B2 TiFe by DFT-PBE -> G-modulus 99 GPa, E 253 GPa
Hg3Au2S4 (#15) by r2SCAN+rVV10 -> G-modulus 8 GPa, E 23 GPa
ordered MgIn2.5Ga0.5 (#123) by DFT-PBE -> G-modulus 7 GPa, E 21 GPa
CdV2O5Cl2 (#11) by r2SCAN+rVV10 -> G-modulus 18 GPa, E 46 GPa
NiPtSi (#189) by DFT-r2SCAN -> G-modulus 68 GPa, E 186 GPa
LuAg2Si2 (#139) by DFT-r2SCAN -> G-modulus 52 GPa, E 136 GPa
Na2MgSn (P63/mmc) by DFT-PBE -> G-modulus 18 GPa, E 43 GPa
Sc2Ni2In (Cmmm) by DFT-r2SCAN -> G-modulus 40 GPa, E 105 GPa
CuO (P42/mmc) by DFT-PBE -> G-modulus 25 GPa, E 72 GPa; vs experiment: CuO (C2/c): shear modulus = 47 GPa (polycrystal, measured elastic data extrapolated to full density), Young's modulus = 125 GPa (polycrystal, measured elastic data extrapolated to full density)
CeNi5 (#191) by DFT-r2SCAN -> G-modulus 71.4 GPa, E 187 GPa
LaGeAsO6 (#149) by DFT-r2SCAN -> G-modulus 71 GPa, E 187 GPa
SrCoSi (#129) by DFT-r2SCAN -> G-modulus 30 GPa, E 74 GPa
La2NiCuZn2 (#26) by DFT-PBE -> G-modulus 17 GPa, E 48 GPa
PbFCl-type EuBrF (P4/nmm) by r2SCAN+rVV10 -> G-modulus 27 GPa, E 68 GPa
LiLu3Mg2Ga3 (#38) by DFT-r2SCAN -> G-modulus 41.9 GPa, E 103 GPa
CsBeVS4 (#82) by r2SCAN+rVV10 -> G-modulus 13.7 GPa, E 33.7 GPa
Na2C2O4 (P21/c) by r2SCAN+rVV10 -> G-modulus 20 GPa, E 53 GPa
GdCo4B4 (#86) by DFT-r2SCAN -> G-modulus 123 GPa, E 312 GPa
BaPdIn2 (#63) by DFT-r2SCAN -> G-modulus 22 GPa, E 56 GPa
HfMoSi (P-62m) by DFT-r2SCAN -> G-modulus 102 GPa, E 260 GPa
CdSi4P4Te (P21/m) by r2SCAN+rVV10 -> G-modulus 17 GPa, E 43 GPa
BePdF6 (#2) by r2SCAN+rVV10 -> G-modulus 24 GPa, E 57 GPa
ZrNi4B (#191) by DFT-r2SCAN -> G-modulus 96 GPa, E 251 GPa
Li2ZnGe (#216) by DFT-r2SCAN -> G-modulus 49 GPa, E 114 GPa